Simulation summary

crystal	symmetry	theory	remark	result	observed
tetragonal PdNi2Zn3	P4/mmm, #123	SevenNet-l3i5 (machine-learned potential)	-	isotropic shear modulus μ (Hill approximation) 38.09 GPa; E_Hill 105.8 GPa; stiffness matrix element C11 191.6 GPa; stiffness matrix element C12 136.5 GPa; stiffness matrix element C13 151.4 GPa; stiffness matrix element C33 165.4 GPa	-
monoclinic Mg2Hg2Pb3GeAs8	C2, #5	PET-OMat-S (machine-learned potential)	-	isotropic shear modulus μ (Hill approximation) 18.01 GPa; E_Hill 47.47 GPa; Γ-point frequency of the computational cell's topmost phonon branch 275.4 cm-1; mixing energy relative to MgHgPb2As4 and MgHgGe2As4 in the I-4 structure 5.428 meV/atom; ν_VRH 0.318; polycrystalline P-wave velocity 3.324 km s⁻¹	-
monoclinic La3Ag2Ga4	C2/m, #12	PET-OMat-S (machine-learned potential)	-	isotropic shear modulus μ (Hill approximation) 33.14 GPa; E_Hill 83.71 GPa; ν_VRH 0.263; polycrystalline P-wave velocity 3.839 km s⁻¹; S-wave velocity of the polycrystalline material 2.177 km s⁻¹; Debye temperature derived from elastic moduli 249.7 K	-
orthorhombic Sc3Hf4Zr4	Immm, #71	PET-OMat-S (machine-learned potential)	-	isotropic shear modulus μ (Hill approximation) 29.39 GPa; E_Hill 77.79 GPa; ν_VRH 0.324; polycrystalline P-wave velocity 3.771 km s⁻¹; S-wave velocity of the polycrystalline material 1.926 km s⁻¹; Debye temperature derived from elastic moduli 225.5 K	-
orthorhombic Cu2HgGeS2Se2	Fmm2, #42	PET-MAD-S 1.6+D3(BJ) (machine-learned potential)	-	isotropic shear modulus μ (Hill approximation) 24.42 GPa; E_Hill 65.26 GPa; ν_VRH 0.336; polycrystalline P-wave velocity 4.025 km s⁻¹; S-wave velocity of the polycrystalline material 1.999 km s⁻¹; Debye temperature derived from elastic moduli 241.6 K	-
Ag4SiGeTe6	Cm	PET-OMat-S (machine-learned potential)	-	isotropic shear modulus μ (Hill approximation) 12.30 GPa; E_Hill 33.41 GPa; Γ-point frequency of the computational cell's topmost phonon branch 330.4 cm-1; mixing energy relative to Ag2GeTe3 and Ag2SiTe3 in the Imm2 structure -1.802 meV/atom; ν_VRH 0.358; polycrystalline P-wave velocity 3.142 km s⁻¹	-
triclinic B5P2AsBi2	P1, #1	PET-MAD-S 1.6 (machine-learned potential)	-	isotropic shear modulus μ (Hill approximation) 101.9 GPa; E_Hill 238.8 GPa; Γ-point frequency of the computational cell's topmost phonon branch 712.2 cm-1; ν_VRH 0.171; polycrystalline P-wave velocity 6.182 km s⁻¹; S-wave velocity of the polycrystalline material 3.893 km s⁻¹	-
tetragonal ordered Hf0.2Zr0.8N	I4/mmm, #139	PET-OMat-S (machine-learned potential)	-	isotropic shear modulus μ (Hill approximation) 129.3 GPa; E_Hill 328.9 GPa; stiffness matrix element C11 404.1 GPa; stiffness matrix element C12 200.4 GPa; stiffness matrix element C13 116.4 GPa; stiffness matrix element C33 486.1 GPa	-
triclinic As2OS2	P1, #1	SevenNet-0+D3(BJ) (machine-learned potential)	-	isotropic shear modulus μ (Hill approximation) 10.65 GPa; E_Hill 27.22 GPa; ν_VRH 0.278	-
orthorhombic TiNb5Co16Al2	Fmmm, #69	SevenNet-0 (machine-learned potential)	-	isotropic shear modulus μ (Hill approximation) 54.20 GPa; E_Hill 149.0 GPa; Γ-point frequency of the computational cell's topmost phonon branch 311.8 cm-1; mixing energy relative to Ti3Co8Al and Nb3Co8Al in the Pmmm structure 1.670 meV/atom; ν_VRH 0.374; polycrystalline P-wave velocity 5.655 km s⁻¹	-
orthorhombic ordered In0.25Al0.75As0.5P0.5	Pmm2, #25	PET-OMat-S (machine-learned potential)	-	isotropic shear modulus μ (Hill approximation) 38.70 GPa; E_Hill 97.75 GPa; mixing energy relative to InAl3As4 and InAl3P4 in the Pmm2 structure 8.000 meV/atom; ν_VRH 0.263; empirical Vickers hardness estimate 5.844 GPa; polycrystalline P-wave velocity 5.771 km s⁻¹	-
monoclinic Cu7Al3	C2/m, #12	PET-OMat-S (machine-learned potential)	-	isotropic shear modulus μ (Hill approximation) 36.80 GPa; E_Hill 100.7 GPa; ν_VRH 0.369; polycrystalline P-wave velocity 5.048 km s⁻¹; S-wave velocity of the polycrystalline material 2.301 km s⁻¹; Debye temperature derived from elastic moduli 332.2 K	-
rhombohedral Al4ZrTi2O12	R-3, #148	rigid-ion Morse (force field)	-	isotropic shear modulus μ (Hill approximation) 122.6 GPa; E_Hill 316.8 GPa; stiffness matrix element C11 428.1 GPa; stiffness matrix element C12 191.5 GPa; stiffness matrix element C13 160.2 GPa; stiffness matrix element C33 406.6 GPa	-
monoclinic Te4O4SeS3	Cm, #8	MACE-MPA-0+D3(BJ) (machine-learned potential)	-	isotropic shear modulus μ (Hill approximation) 15.86 GPa; E_Hill 40.74 GPa; Γ-point frequency of the computational cell's topmost phonon branch 545.9 cm-1; mixing energy relative to TeOSe and TeOS in the P21/m structure -4.255 meV/atom; ν_VRH 0.285	-
monoclinic Ca4O3F2	C2/m, #12	SevenNet-0+D3(BJ) (machine-learned potential)	-	isotropic shear modulus μ (Hill approximation) 35.96 GPa; E_Hill 92.66 GPa; ν_VRH 0.288; polycrystalline P-wave velocity 6.379 km s⁻¹; S-wave velocity of the polycrystalline material 3.479 km s⁻¹; Debye temperature derived from elastic moduli 465.4 K	-
orthorhombic Au6Ag5Ge	Immm, #71	PET-OMat-S (machine-learned potential)	-	isotropic shear modulus μ (Hill approximation) 14.03 GPa; E_Hill 40.26 GPa; ν_VRH 0.435; polycrystalline P-wave velocity 2.966 km s⁻¹; S-wave velocity of the polycrystalline material 1.006 km s⁻¹; Debye temperature derived from elastic moduli 130.2 K	-
hexagonal SrZnGa	P63/mmc, #194	PET-OMat-S (machine-learned potential)	doubtful: it relaxed to a cell whose proportions differ from the given one's by over 8%	isotropic shear modulus μ (Hill approximation) 19.64 GPa; E_Hill 49.72 GPa; stiffness matrix element C11 79.69 GPa; stiffness matrix element C12 23.16 GPa; stiffness matrix element C13 29.05 GPa; stiffness matrix element C33 31.69 GPa	-
orthorhombic Ta2Ru	Fmmm, #69	DFT-PBEsol	-	isotropic shear modulus μ (Hill approximation) 74.42 GPa; E_Hill 203.4 GPa; ν_VRH 0.367; polycrystalline P-wave velocity 4.730 km s⁻¹; S-wave velocity of the polycrystalline material 2.169 km s⁻¹; Debye temperature derived from elastic moduli 287.6 K	-
tetragonal CdBeZnHgTe4	I-4, #82	DFT-r2SCAN	-	isotropic shear modulus μ (Hill approximation) 21.80 GPa; E_Hill 56.66 GPa; stiffness matrix element C11 67.60 GPa; stiffness matrix element C12 38.20 GPa; stiffness matrix element C13 37.59 GPa; stiffness matrix element C33 62.86 GPa	-
As2S5	Fdd2	DFT-PBEsol	-	isotropic shear modulus μ (Hill approximation) 6.18 GPa; E_Hill 14.81 GPa; ν_VRH 0.198	-
monoclinic Nb4Co5Ni3	Pm, #6	PET-OMat-S (machine-learned potential)	-	isotropic shear modulus μ (Hill approximation) 84.98 GPa; E_Hill 222.3 GPa; Γ-point frequency of the computational cell's topmost phonon branch 370.6 cm-1; mixing energy relative to NbCo2 and NbNi2 in the P63/mmc structure 5.517 meV/atom; ν_VRH 0.308; polycrystalline P-wave velocity 5.807 km s⁻¹	-
double perovskite La2NiTiO6	-	DFT-PBEsol	-	isotropic shear modulus μ (Hill approximation) 74.43 GPa; E_Hill 194.8 GPa; largest local spin magnetic moment μ_spin 1.534 μB; ν_VRH 0.309; polycrystalline P-wave velocity 6.317 km s⁻¹; S-wave velocity of the polycrystalline material 3.323 km s⁻¹	ordered moment = 2.05 μB (for Ni, 1.5 K, neutron powder diffraction)
Fr2Li2ZnHgSe4	C222	PET-MAD-S 1.6 (machine-learned potential)	-	isotropic shear modulus μ (Hill approximation) 17.83 GPa; E_Hill 43.36 GPa; Γ-point frequency of the computational cell's topmost phonon branch 330.0 cm-1; mixing energy relative to FrLiHgSe2 and FrLiZnSe2 in the I-4m2 structure -6.978 meV/atom; ν_VRH 0.216; polycrystalline P-wave velocity 2.863 km s⁻¹	-
tetragonal Au4Cu	I4/mmm, #139	EAM (force field)	-	isotropic shear modulus μ (Hill approximation) 28.70 GPa; E_Hill 81.71 GPa; ν_VRH 0.424; polycrystalline P-wave velocity 3.468 km s⁻¹; S-wave velocity of the polycrystalline material 1.262 km s⁻¹; Debye temperature derived from elastic moduli 170.4 K	-
orthorhombic Ti2V4Co5Ir	Imm2, #44	PET-OMat-S (machine-learned potential)	-	isotropic shear modulus μ (Hill approximation) 40.56 GPa; E_Hill 113.2 GPa; Γ-point frequency of the computational cell's topmost phonon branch 289.8 cm-1; mixing energy relative to Ti6Co5Ir and V6Co5Ir in the Immm structure 13.47 meV/atom; ν_VRH 0.396; polycrystalline P-wave velocity 5.281 km s⁻¹	-
orthorhombic Cs2RbI3	Immm, #71	SevenNet-0 (machine-learned potential)	-	isotropic shear modulus μ (Hill approximation) 2.61 GPa; E_Hill 7.19 GPa; ν_VRH 0.381; polycrystalline P-wave velocity 1.955 km s⁻¹; S-wave velocity of the polycrystalline material 0.858 km s⁻¹; Debye temperature derived from elastic moduli 74.82 K	-
PdNiAu6	I4/mmm	SevenNet-l3i5 (machine-learned potential)	-	isotropic shear modulus μ (Hill approximation) 18.89 GPa; E_Hill 54.10 GPa; stiffness matrix element C11 153.8 GPa; stiffness matrix element C12 113.0 GPa; stiffness matrix element C13 128.3 GPa; stiffness matrix element C33 152.2 GPa	-
monoclinic YAgSTe	P21, #4	MACE-MPA-0+D3(BJ) (machine-learned potential)	-	isotropic shear modulus μ (Hill approximation) 24.46 GPa; E_Hill 64.11 GPa; Γ-point frequency of the computational cell's topmost phonon branch 252.8 cm-1; ν_VRH 0.310; polycrystalline P-wave velocity 3.849 km s⁻¹; S-wave velocity of the polycrystalline material 2.018 km s⁻¹	-
tetragonal ordered Rb0.5Na0.5MgP	P4mm, #99	PET-OMat-S+D3(BJ) (machine-learned potential)	-	isotropic shear modulus μ (Hill approximation) 16.25 GPa; E_Hill 40.54 GPa; stiffness matrix element C11 80.23 GPa; stiffness matrix element C12 7.28 GPa; stiffness matrix element C13 17.40 GPa; stiffness matrix element C33 25.29 GPa	-
tetragonal SrRuGa	P4/nmm, #129	MACE-MPA-0 (machine-learned potential)	-	isotropic shear modulus μ (Hill approximation) 20.39 GPa; E_Hill 47.74 GPa; stiffness matrix element C11 91.19 GPa; stiffness matrix element C12 21.19 GPa; stiffness matrix element C13 13.27 GPa; stiffness matrix element C33 15.83 GPa	-
monoclinic Ni4Au2Cu3	C2/m, #12	MACE-MPA-0 (machine-learned potential)	-	isotropic shear modulus μ (Hill approximation) 53.65 GPa; E_Hill 143.9 GPa; Γ-point frequency of the computational cell's topmost phonon branch 210.8 cm-1; ν_VRH 0.341; polycrystalline P-wave velocity 4.348 km s⁻¹; S-wave velocity of the polycrystalline material 2.136 km s⁻¹	-
Cu5NiSn2	Pmm2	MACE-MPA-0 (machine-learned potential)	-	isotropic shear modulus μ (Hill approximation) 39.53 GPa; E_Hill 106.6 GPa; Γ-point frequency of the computational cell's topmost phonon branch 202.1 cm-1; mixing energy relative to Cu3Sn and Ni3Sn in the Pmmn structure -2.857 meV/atom; ν_VRH 0.348; polycrystalline P-wave velocity 4.335 km s⁻¹	-